We ran LDA on MoTa (space group Cmmm) and found that its volume is 16.0 Å³ per atom. When Na2Ca2SeTeF2 (space group P4mm) is calculated with vdW-DF3-opt2, the volume is 20.7 Å³ per atom. When YAu2Ge2 (space group I4/mmm) is calculated with PET-OMAD-S (machine-learned potential), the volume is 19.4 Å³ per atom. We ran HSE06 on HfZrNiS4 (space group Cm) and found that its volume is 19.2 Å³ per atom. We ran PBEsol on PtRh2Ru3 (space group P3m1) and found that its volume is 13.7 Å³ per atom. We ran BLYP on GaIn2Y6P3 (space group C2/m) ((010) in-plane biaxial strain of +1%) and found that its volume is 27.2 Å³ per atom. When NaIn2GaF6 (space group Fm-3m) is calculated with PBEsol, the volume is 14.8 Å³ per atom. We ran MACE-MPA-0 (machine-learned potential) on AlGa2ScO6 (space group R-3) and found that its volume is 10.5 Å³ per atom. When In2Se (space group P-3m1) is calculated with SevenNet-0 (machine-learned potential), the volume is 28.2 Å³ per atom. When N2Te3O2 (space group C2/c) is calculated with r2SCAN+D3(BJ), the volume is 17.6 Å³ per atom. When Y3RuZn2 (space group P4/mmm) is calculated with HISS, the volume is 21.9 Å³ per atom. We ran HSE06 on BeS2 (space group Pa-3) and found that its volume is 13.9 Å³ per atom. We ran PET-OMat-S (machine-learned potential) on PbSiO3 (lead metasilicate) (space group Pm-3m) ((001) in-plane biaxial strain of -4.5%) and found that its volume is 10.2 Å³ per atom. As measured, unstrained PbSiO3 (P2/c) has a volume of 14.79 Å³/atom (diffraction). When TiZr2Zn3N6 (space group P31m) is calculated with r2SCAN, the volume is 11.8 Å³ per atom. We ran PBEsol on Al3LiAs2Se2 (space group P-4m2) and found that its volume is 22.8 Å³ per atom. We ran r2SCAN on Ir7Co (space group Fm-3m) and found that its volume is 13.9 Å³ per atom. When CsNaTe (space group P4/nmm) is calculated with PBEsol, the volume is 39.0 Å³ per atom. When Cu3Ni4 (space group R3) is calculated with SevenNet-0 (machine-learned potential), the volume is 11.2 Å³ per atom. We ran M06-SX on AlIn2PAs2 (space group Cm) and found that its volume is 25.2 Å³ per atom. We ran r2SCAN on RuGe (space group Pm-3m) and found that its volume is 13.6 Å³ per atom. When Sc2S3 (scandium(III) sulfide) (space group C2/c) is calculated with PBEsol, the volume is 20.5 Å³ per atom. We ran MS0 on KSbSe2 (space group R-3m) and found that its volume is 29.6 Å³ per atom. As measured, KSbSe2 (P-1) has a volume of 30.48 Å³/atom (diffraction). We ran HSE06+D3(BJ) on Pt2HfS6 (space group R-3) and found that its volume is 19.0 Å³ per atom. We ran r2SCAN on CuLaBaS2Te (space group Cmcm) and found that its volume is 29.9 Å³ per atom. When AgZnScY (space group F-43m) is calculated with vdW-DF3-opt1, the volume is 20.6 Å³ per atom. We ran PBEsol on Sn2Zn4CdMg5 (space group I4/mmm) ((001) in-plane biaxial strain of +0.8%) and found that its volume is 19.4 Å³ per atom. We ran PET-OMAD-S (machine-learned potential) on InScN2 (space group I4_1/amd) and found that its volume is 11.9 Å³ per atom. When Zn2AgZr3 (space group P4/mmm) is calculated with PET-MAD-S 1.6 (machine-learned potential), the volume is 18.9 Å³ per atom. When Ga2Mg2Ca (space group I4/mmm) is calculated with PBEsol, the volume is 22.2 Å³ per atom. When AlGaAs2 (space group C2/m) is calculated with vdW-DF-C09, the volume is 24.1 Å³ per atom. We ran PBEsol on CdHOBr (space group P6_3mc) and found that its volume is 16.0 Å³ per atom. We ran MS-PBEl on Al3Co2Ag (space group P4/mmm) and found that its volume is 12.9 Å³ per atom.